Calculated properties

With r2SCAN, we obtain for the point defect H<sub>i</sub> in orthorhombic HfTi<sub>2</sub>N<sub>3</sub> (Pnma, orthorhombic) a H–host binding energy for a single guest atom of -1.96 eV, a V(host + one H atom) − V(host) of 3.0 Å3 and a change in total magnetization of the cell upon insertion of one H atom of 0.00 μB. With r2SCAN+rVV10, we obtain for CsSc6Te6Se3 (P-31m) a crystallographic density D<sub>x</sub> of 4.46 g cm⁻³, an energy relative to competing phases of 70 meV atom⁻¹, an atomization energy per atom of 4.66 eV/atom and a total DOS at the Fermi energy of 0.28 per eV per atom. With r2SCAN, we obtain for hexagonal Mn<sub>2</sub>AlB (P6<sub>3</sub>/mmc, hexagonal) a bulk modulus K of 107 GPa. Calculations on tetragonal GaAl<sub>2</sub>N<sub>3</sub> (I-4m2, tetragonal) with r2SCAN yield a heat of formation of -1.28 eV/atom. Calculations on Ba3N (P6322) with r2SCAN yield a heat of formation of -0.27 eV/atom. With RPBE, we obtain for a trigonal ZnGaIr<sub>4</sub>Te<sub>4</sub>(0001) slab (P-3m1, trigonal) (slab: large) an E<sub>ad</sub> of H using RPBE of 0.22 eV, an energy of adsorption of OOH (GGA-RPBE) of 4.17 eV and a RPBE adsorption energy of H relative to that of OOH of -3.95 eV. With r2SCAN, we obtain for a monoclinic ordered TiGe<sub>0.75</sub>Si<sub>0.25</sub>(0 1 4) slab (P2<sub>1</sub>/m, monoclinic) a specific surface energy of 1.23 J m-2. Calculations on orthorhombic AgZnBeAlTe<sub>4</sub> (P222, orthorhombic) with HSE06 yield a calculated direct gap E<sub>g</sub>^dir of 1.78 eV. With an optimally tuned hybrid (PBE-based, with a spin-orbit correction), we obtain for K2CuVSe4 (Fddd) a calculated smallest vertical gap minus fundamental gap at the optimally tuned hybrid level of 0.18 eV. With r2SCAN, we obtain for monoclinic BaLaPd<sub>2</sub> (P2<sub>1</sub>/m, monoclinic) a shear elastic modulus of 15 GPa and a Young's modulus E of 40 GPa. With r2SCAN, we obtain for Ti4SiN2 (Cmcm) a calculated electronic band gap of 0.00 eV. With HSE06, we obtain for rhombohedral LaNiO<sub>3</sub> (R-3, rhombohedral) a heat of formation of -2.37 eV/atom. With r2SCAN+rVV10, we obtain for a trigonal TlCu<sub>3</sub>O<sub>2</sub>(0001) slab (P-3m1, trigonal) (another cut) (remark: may be polar) a specific surface energy of 0.55 J m-2. With r2SCAN, we obtain for tetragonal Na<sub>2</sub>ReO<sub>4</sub> (I4/mmm, tetragonal) a highest magnetic moment on any atom of 0.25 μB, a J<sub>s</sub> of 0.00 T, a Fermi-level spin polarization magnitude of 0.00 % and an energy of the lowest non-ferromagnetic order relative to the ferromagnetic state of -14 meV per magnetic atom. With r2SCAN, we obtain for monoclinic Ba<sub>15</sub>Sc<sub>16</sub>Ir<sub>4</sub>O<sub>45</sub> (C2/m, monoclinic) a bulk modulus K of 136 GPa. Experimentally, SrZnSi (Ni2In type, P63/mmc) has a density of 4.13 g/cm³ (direct density measurement). Calculations on SrZnSi (P63/mmc) with r2SCAN yield a crystallographic density D<sub>x</sub> of 4.19 g cm⁻³, an energy relative to competing phases of 13 meV atom⁻¹, an atomization energy per atom of 3.15 eV/atom and a total DOS at the Fermi energy of 0.26 per eV per atom. With r2SCAN+rVV10, we obtain for a monoclinic SrY<sub>2</sub>Al<sub>2</sub>Ge<sub>2</sub>Te<sub>3</sub>(1 1 1) slab (Cm, monoclinic) a specific surface energy of 0.71 J m-2. Calculations on hexagonal HoOs<sub>3</sub>B<sub>2</sub> (P6/mmm, hexagonal) with r2SCAN yield a crystallographic density D<sub>x</sub> of 15.84 g cm⁻³ and a total DOS at the Fermi energy of 0.459 per eV per atom. With r2SCAN, we obtain for tetragonal BaLa<sub>9</sub>Al<sub>2</sub>N<sub>8</sub> (P4/nmm, tetragonal) a cell volume per atom of 21.3 Å^3/atom. Calculations on tetragonal BaMn<sub>3</sub>Co<sub>8</sub>Sn<sub>3</sub>Sb<sub>2</sub> (P4/mmm, tetragonal) with r2SCAN yield a bulk modulus K of 94 GPa. Calculations on the point defect Na<sub>Ca</sub> in rhombohedral Ca<sub>2</sub>AsI (R-3m, rhombohedral) with r2SCAN+rVV10, against HSE06's band edges yield an acceptor level above the VBM of 0.56 eV and a distance of the deepest charge transition level from the closer band edge of 0.56 eV. Calculations on an orthorhombic Ag<sub>3</sub>AsSe<sub>4</sub>(1 2 0) slab (Pmn2<sub>1</sub>, orthorhombic) with r2SCAN+rVV10 (remark: perhaps lowered by a distortion) yield a specific surface energy of 0.33 J m-2. Calculations on monoclinic LiAg<sub>2</sub>CuSi<sub>2</sub>S<sub>6</sub> (Pc, monoclinic) with an optimally tuned hybrid with spin-orbit coupling yield a calculated electronic band gap of 3.74 eV. With r2SCAN+U, we obtain for LaFe7O12 (Im-3) a highest magnetic moment on any atom of 3.92 μB and a J<sub>s</sub> of 0.00 T. With r2SCAN, we obtain for the (10-11) surface of CaCuAl (P-6m2) a specific surface energy of 0.59 J m-2. With r2SCAN, we obtain for cubic ZnBeS<sub>2</sub> (F-43m, cubic) a bulk modulus K of 86 GPa. With r2SCAN+rVV10, we obtain for the (0001) surface of CaTe (P63/mmc) a specific surface energy of 0.38 J m-2. Calculations on Ag4SnGe3P4H12I12 (P1) with a search for surface states (r2SCAN) yield a calculated energy range of the band gap covered by surface states of 0.00 eV, a calculated extent of occupied surface states into the band gap of 0.00 eV and a calculated band gap narrowing due to unoccupied surface states of 0.00 eV. With r2SCAN, we obtain for tetragonal MnPd<sub>4</sub> (I4/m, tetragonal) a highest magnetic moment on any atom of 4.21 μB, a J<sub>s</sub> of 0.00 T, a Fermi-level spin polarization magnitude of 0.00 % and an energy of the lowest non-ferromagnetic order relative to the ferromagnetic state of -38 meV per magnetic atom. Calculations on trigonal Cu<sub>2</sub>SiSe<sub>3</sub> (P3<sub>1</sub>, trigonal) with HSE06 yield a calculated electronic band gap of 1.18 eV. Calculations on a monoclinic W<sub>4</sub>Ni<sub>2</sub>Rh<sub>3</sub>Ir<sub>7</sub>(0 1 0) slab (Pm, monoclinic) (no spin) with r2SCAN yield a specific surface energy of 2.78 J m-2. In experiments on PtGe2 (Pnnm), the volume is 17.39 Å³/atom (diffraction). With r2SCAN, we obtain for orthorhombic platinum digermanide (Pnnm, orthorhombic) a cell volume per atom of 17.7 Å^3/atom.